DFT results

LDA run on Zr2TaC [P63/mmc, No. 194] finished: DOS within ~0.2 eV of EF = 0.914 states/eV per atom
PBEsol run on MnZn4 [Im-3m, No. 229] (remark: not the ground state) finished: maximum spin magnetic moment on a single atom = 2.689 Bohr magnetons
GFN1-xTB (tight binding) run on ordered ZrS1.5Se0.5 [Cm, No. 8] (remark: doubtful: it relaxed to a cell whose proportions differ from the given one's by over 8%) finished: lowest Γ-point phonon frequency excluding acoustic modes (imaginary reported as negative) = 52.77 cm-1
PET-OMat-S (machine-learned potential) run on YScGaN3 [Imm2] finished: lowest Γ-point phonon frequency excluding acoustic modes (imaginary reported as negative) = -171.3 cm-1
r²SCAN+SOC run on zinc-blende TiC [F-43m, No. 216] finished: theoretical band gap = 0.68 eV
r²SCAN+rVV10 run on Cu2YGaS4 [I-4] finished: theoretical band gap = 1.66 eV
MEAM (force field) run on Fe5Mn3 [Im-3m, No. 229] finished: longitudinal sound velocity vl (polycrystalline) = 5.845 km s⁻¹, transverse wave speed cT in a polycrystalline solid = 3.176 km s⁻¹, θD from the mean sound velocity = 461.6 K
PBE run on Cd4SSeTe2 [P3m1] finished: atomic volume = 31.7 A^3/atom
MACE-MPA-0 (machine-learned potential) run on BaSnGe3O9 [P-6c2, No. 188], (10-10) biaxial strain, ε∥ = +3.6%, ε⊥ = 0 finished: elastic strain energy = 26.11 meV/atom, average of the two in-plane principal stresses (tension taken as positive) = 6.761 GPa
GFN1-xTB (tight binding) run on HfSi4C5 [I-4, No. 82] finished: bulk modulus = 178 GPa
MACE-MPA-0 (machine-learned potential) run on ordered Ge0.5Si0.5O2 [C2221, No. 20] finished: lowest Γ-point phonon frequency excluding acoustic modes (imaginary reported as negative) = 48.13 cm-1
rSCAN run on InGaSe2, sheet, +4.8% biaxial strain in its plane finished: theoretical Eg (direct) = 1.174 eV
PBE+D3(BJ) run on rock-salt LiCl finished: static relative permittivity = 11.0; vs observed: static permittivity = 12 (table mostly at 300 K)
PBEsol run on ZrTi5N6 [C2/m], +2.4% uniaxial strain along [010] finished: atomic volume = 9.9 A^3/atom
PBE run on K4ZnAsP [R3m, No. 160], [11-20] axis strained by +3%, remaining dimensions unchanged (remark: doubtful) finished: directional harmonic mean hole mass ⟨1/mh*⟩⁻¹ = 2.171 mₑ
MS2 run on SiGa [I-4m2, No. 119] finished: theoretical band gap = 0.00 eV
PBE run on MnNbSb2 [P-3m1, No. 164] finished: net magnetization = 0.89 μB/atom
SevenNet-l3i5 (machine-learned potential) run on LiBeAs [P4/nmm, No. 129] finished: atomic volume = 14.5 A^3/atom; vs observed: volume = 14.57 Å³/atom (diffraction)
r²SCAN+D3(BJ) run on AlB2N3 [P-3m1] finished: theoretical band gap = 0.54 eV
PBE run on PbCdS2 [Cm, No. 8], -1.5% uniaxial deformation along [001] finished: atomic volume = 23.7 A^3/atom
PBEsol run on EuZnAlP2 [Cm, No. 8] finished: maximum spin magnetic moment on a single atom = 6.709 Bohr magnetons
PBE run on Sr2HfRuO6 [I4/m, No. 87], +3.38% shear deformation between [110] and [001] finished: maximum spin magnetic moment on a single atom = 1.401 Bohr magnetons
vdW-DF-cx run on MnCl2 [C2/m], +1% uniaxial strain along [100] finished: net magnetization = 0.00 μB/atom
PBE run on Sc2Si2O7 [C2/m, No. 12], using the Lu2Si2O7 cell parameters finished: mean nearest-neighbor separation = 1.753 Å, Sc-site bond length averaged over the 6 nearest neighbours = 2.205 Å
PBE run on InAlN2 [P-6m2], at 8 GPa finished: directional harmonic mean hole mass ⟨1/mh*⟩⁻¹ = 0.601 mₑ
PBE run on CoCuAl [P3m1] finished: net magnetization = 0.37 μB/atom
PBEsol run on Ge2In2STe4 [Cm], at 4 GPa finished: theoretical band gap = 0.00 eV
LAK run on Sn3SiO8 [P2/m] finished: effective mass of electrons = 0.27 mₑ
PBE+D3 run on LiAuO [I4/mmm, No. 139] finished: atomic volume = 13.3 A^3/atom
PBE run on SnO2 [I4/m], -1.6% uniaxial strain along [001] finished: elastic strain energy = 3.033 meV/atom, σ_uniaxial (tensile > 0) = -3.782 GPa
PBE run on cubic BAs (remark: without LO-TO splitting) finished: highest Γ-point phonon frequency = 680 cm-1; vs observed: highest zone-centre phonon = 698 cm⁻¹ (zinc blende, single crystal, 294 K, Raman spectroscopy)
PBEsol run on Pd2Ni5 [R-3m, No. 166], spin polarisation off finished: energy with respect to the ferromagnetically initialized state = 67.06 meV per Ni atom